When the (11-20) surface of PbMgSSe (space group R3m) (4.0 Å film) is calculated with optB88-vdW, the ionization potential (IP) is 5.51 eV.

When the (0001) surface of beta-Si3N4 (space group P63/m) (5.9 Å film) is calculated with LDA, the ionization potential (IP) is 6.44 eV.

We ran r2SCAN on the (11-20) surface of ordered In<sub>0.6</sub>Ga<sub>0.4</sub>As (space group Cm) (slab thickness = 4.2 Å) and found that its ionization potential (IP) is 5.41 eV.

When SnPbCl<sub>4</sub> (space group Pmn2<sub>1</sub>) is calculated with PBE, the average high-frequency dielectric constant is 4.518 and the zero-frequency electronic refractive index (directional average) is 2.126.

We ran r2SCAN on a neutral Pt-on-Ge antisite in Pt4GeSi (space group C2/m) (24-atom cell, from the pure elements) (remark: doubtful: it includes the strain energy of another functional's geometry) and found that its formation energy is 2.50 eV.

When a 2D sheet of rhombohedral GeSe (2 ML) is calculated with rev-vdW-DF2 (remark: doubtful), the ionization potential (IP) is 5.83 eV. As measured, GeSe (orthorhombic (GeS-type, Pnma)) has an ionisation energy of 5.47 eV (photoemission).

We ran LDA on Cl substituting for S (next to 3 Zr) in ZrMoS4 (space group P-6m2) (1 in 16) (remark: doubtful) and found that its N(E) within ~0.4 eV of E<sub>F</sub> is 0.274 states/eV per atom.

When a neutral C vacancy (site 7 of 8) in SiC4 (space group R3m) (40-atom cell) is calculated with PBE+D3 (remark: doubtful), the net spin magnetic moment per cell is 0.375 μB and the highest spin magnetic moment among all atomic sites is 0.082 μB.

We ran rev-vdW-DF2 on an Al atom occupying a Si lattice site in orthorhombic SiSe<sub>2</sub> (biaxial ε<sub>∥</sub> = +1% on (100), 25% Al) and found that its lattice parameter a is 5.682 Å, its lattice parameter b is 9.511 Å, its c is 5.953 Å, its average nearest-neighbor distance at the 4-coordinate dopant site is 2.406 Å and its relative change in volume per atom is -4.359 %.

We ran LDA on the (110) surface of AlZnMn<sub>2</sub> (space group P4/mmm) (slab thickness = 7.7 Å) and found that its work function φ is 4.24 eV.

We ran rev-vdW-DF2 on a neutral F vacancy (next to 1 Sn) in BaSnF4 (space group P4/nmm) (24-atom cell, from the pure elements) and found that its formation energy is 5.29 eV.

We ran PBE on W<sub>3</sub>Hf<sub>3</sub>C<sub>5</sub> (space group Cm) (remark: doubtful: it includes the strain energy of another functional's geometry) and found that its formation energy from the elements is -0.50 eV per atom.

When ordered Al<sub>0.5</sub>In<sub>0.5</sub>P (space group P-4m2) is calculated with PBE+D3(BJ), the computed energy band gap is 1.54 eV. As measured, Al0.5In0.5P (alloy, F-43m) has a smallest direct gap of 2.61 eV (film, 6e+17 carriers per cm³, p-type cladding layer in laser structure, photoreflectance).

We ran PET-OMAD-S (machine-learned potential) on Sn3SiGe4 (space group P-43m) and found that its energy relative to the composition-weighted average of SiGe and SnGe in their F-43m forms is 24.33 meV per atom.

We ran PBE on an Al atom occupying a Cd lattice site (site 4 of 5) in ordered CdS<sub>0.2</sub>Te<sub>0.8</sub> (space group Cm) (1 in every 15 substituted) and found that its lattice parameter a is 7.948 Å, its lattice parameter b is 4.584 Å, its c is 18.89 Å, its average nearest-neighbor distance at the 4-coordinate dopant site is 2.680 Å and its relative change in volume per atom is -0.017 %.

When neutral Sn on the Se site (next to 3 Nb) in SnNbS<sub>2</sub>Se<sub>2</sub> (space group P3m1) (vs. pure elements, 24 atoms/cell) is calculated with LDA (remark: doubtful: it includes the strain energy of another functional's geometry), the formation energy is 1.45 eV.